Simulation summary

vdW-DF run on HfSn2SiO8 (C2) finished: V/N = 20 A^3/atom
DFT-PBE run on tetragonal scheelite bismuth orthovanadate (I4_1/a) finished: V/N = 13 A^3/atom; vs measured: BiVO4 (Pbcn): volume 13.44 Å³/atom (diffraction)